Computed values

compound	space group	functional	V/N [Å³/atom]	lab value
Rh8W	I4/mmm	r2SCAN	14	-
Nb2Sr2O7	Cmcm	r2SCAN	14	Nb2Sr2O7 (Cmc21): volume = 13.58 Å³/atom (diffraction)